r2SCAN+rVV10 gives ThRh2B2C in I4/mmm a DOS near E_F (about ±0.4 eV) of 0.200 states/eV per atom.

M08-HX predicts that Ga7N3As4 in R3 has a theoretical largest energy gap near the Fermi level of 3.915 eV and a theoretical gap between the highest occupied and lowest unoccupied levels of 3.915 eV.

DFT-PBEsol gives O-site C (C_O) in scheelite-type LuVO4 in I41/a (1 out of 16) a net μ_spin per cell of 2 Bohr magnetons.

As measured, undoped MgSiP2 (chalcopyrite, I-42d) has a band gap of 2.34 eV (UV-vis-NIR transmittance). GW (G0W0@r2SCAN) gives Si-site Ti (Ti_Si) in chalcopyrite MgSiP2 in I-42d (1 out of 8) a theoretical largest energy gap near the Fermi level of 2.232 eV and a theoretical gap between the highest occupied and lowest unoccupied levels of 2.232 eV.

DFT-PBEsol predicts that Rb3Na2AuSb2 (rubidium sodium gold antimonide) in R-3m has a single-crystal elastic constant C13 of 8.79 GPa, a single-crystal elastic constant C33 of 39.23 GPa, a single-crystal elastic constant C44 of 8.12 GPa, a ν_VRH of 0.263, a polycrystalline P-wave velocity of 2.704 km s⁻¹ and a shear sound speed (polycrystalline) of 1.534 km s⁻¹.

DFT-PBEsol gives Sn-site Ge (Ge_Sn) (12-fold site) in Mn3Sn2Se2 (manganese tin selenide) in R-3m (1 out of 8) a lattice constant a of 5.389 Å, a lattice parameter c of 13.97 Å, a mean dopant–neighbour distance over the 12 closest atoms of 2.943 Å and a lattice volume change on a per-atom basis of -0.885 %.

r2SCAN+rVV10 gives a neutral O vacancy (V_O) (site 8 of 8) in MgZn7O8 (magnesium zinc oxide) in Cm (cell size N_atoms = 32) a theoretical largest energy gap near the Fermi level of 1.832 eV and a theoretical gap between the highest occupied and lowest unoccupied levels of 1.832 eV.

DFT-PBEsol predicts that the (11-20) facet of HgP2 (mercury phosphide) in P63/mmc (6.6 Å thick film) has a ⟨d_NN⟩ of 2.374 Å, a separation of the film's two opposite outermost atomic planes of 5.278 Å and a separation of the closest pair of atoms of 2.157 Å.

DFT-r2SCAN predicts that K3Ag2AuAs2 (potassium silver gold arsenide) in C2/m has an orientationally averaged effective hole mass (harmonic average) of 0.481 m_e, a Hill-averaged shear modulus G_H of 11.83 GPa, an E_VRH of 30.97 GPa, a mixing energy relative to K3Au3As2 and K3Ag3As2 in the R-3m structure of -8.273 meV/atom, a ν_VRH of 0.308 and a polycrystalline P-wave velocity of 2.889 km s⁻¹.

Experiment gives Cr5Al8 (R3m) a = 12.7, c = 7.9 Å (D8_10 (Cr5Al8 type)). DFT-r2SCAN gives α-Cr5Al8 (remark: doubtful) a lattice constant a of 13.00 Å and a lattice parameter c of 7.903 Å.

DFT-r2SCAN gives the (110) facet of Ba-La-Au compound Ba2LaAu in P4mm (8.3 Å thick film) an E_vac − E_F of 2.29 eV.

DFT-PBEsol gives TlAlPo2 in I4/mcm (remark: without LO-TO splitting) an ω_max(Γ) of 293 cm^-1.

DFT-r2SCAN gives Zr6TeSe5 in P-62m a volume of 20.7 Å3/atom.

GFN1-xTB (tight binding) gives Ag2CdI4 in I-42m an orientationally averaged effective hole mass (harmonic average) of 0.904 m_e.

r2SCAN+D3(BJ)-ATM predicts that a bismuth-for-aluminum substitution in CsCl-type IrAl (substituted fraction x = 1/16) has a DOS near E_F (about ±0.4 eV) of 0.499 states/eV per atom.

DFT (LDA) predicts that the (100) surface of CoCrAs2 in Pmn21 (3.5 Å film) has a net magnetization of 0.55 Bohr magnetons per atom.

DFT-HSE06 gives a (110)-oriented slab of Ta-Ag compound Ta3Ag2 (t ≈ 7 Å, outermost Ag atoms replaced with Cu) a theoretical E_gap of 0.00 eV.

DFT-r2SCAN predicts that Pd13B2 (palladium boride) in P-1 has a DOS near E_F (about ±0.4 eV) of 0.941 states/eV per atom.

DFT-r2SCAN predicts that O-site S (S_O) (next to 1 Mn) in Sr4RuMnO8 (strontium ruthenium manganese oxide) in Cmmm (1 out of 16) (remark: not the ground state; doubtful) has a DOS near E_F (about ±0.4 eV) of 0.158 states/eV per atom, an electron spin polarization in an energy window around E_F of -28.12 %, a net μ_spin per cell of 12.08 Bohr magnetons and a maximum atom-resolved spin moment of 2.964 Bohr magnetons.

DFT-r2SCAN predicts that V substituting for Ti (site 1 of 3) in Ti5Pt5Ge2Si3 in Imm2 (1 in 10) has a net μ_spin per cell of 1 Bohr magnetons and a maximum atom-resolved spin moment of 1.234 Bohr magnetons.

DFT-HSE06 gives a neutral Nb vacancy (14-fold site) in Nb5B2As in Fmmm (32-atom cell, from the pure elements) (remark: doubtful: it includes the strain energy of another functional's geometry) a ΔE_f of 3.71 eV.

HSE06+D3 predicts that a 2D sheet of Zr2S3Se in C2/m (thickness 1 layer) has a theoretical lowest direct bandgap of 1.720 eV.

v2-sregTM predicts that the Hf-Au-Al compound HfAuAl in P-62m has a DOS near E_F (about ±0.2 eV) of 0.353 states/eV per atom.

HSE06+D3(BJ) predicts that Te-site Sb (Sb_Te) (site 3 of 3) in Hf4S5Te3 in Pm (1 out of 6) has a DOS near E_F (about ±0.4 eV) of 0.105 states/eV per atom.